formula & symmetry & system & method & result & measured \\
\hline
Sr3Ir2O9 & No. 167 & - & DFT-r2SCAN & modulus of rigidity (G) 20 GPa; E 55 GPa & - \\
PuCo2Si2 & No. 139 & - & DFT-r2SCAN & density 9.47 g/cc; decomposition energy ΔEd (compound minus competing phases) -102 meV/atom; E_coh 5.04 eV atom⁻¹; total density of states (TDOS) at EF 0.28 per eV per atom & - \\
CuGaSeS & No. 24 & Sb atom occupying a Se lattice site (Sb_Se) & the study of a defect (r2SCAN, against HSE06's band edges) & defect formation energy (DFE) with EF at the center of the band gap, under defect-favoring growth conditions 1.27 eV & - \\
ScAl2B6 & No. 55 & - & DFT-r2SCAN & density 3.35 g/cc; decomposition energy ΔEd (compound minus competing phases) 18 meV/atom; E_coh 5.73 eV atom⁻¹; total density of states (TDOS) at EF 0.18 per eV per atom & - \\
double perovskite La2ZnPtO6 & - & neutral O vacancy (V_O), μ_O at the O-rich limit & DFT-r2SCAN & defect formation enthalpy ΔHf 3.02 eV & - \\
full-Heusler Ni2MnSb & - & - & DFT-r2SCAN & net spin moment 1.08 Bohr magnetons per atom & saturation moment per atom = 0.805 μB (low-temperature magnetization) \\
BiTiNbO6 & No. 33 & - & DFT-r2SCAN & calculated lowest direct bandgap 2.76 eV; calculated electronic band gap Eg with SOC included 2.68 eV & - \\
Nd3FeGaSe7 & No. 173 & - & DFT-r2SCAN & volume 25.0 Å^3/atom & volume = 24.27 Å³/atom (293 K, diffraction) \\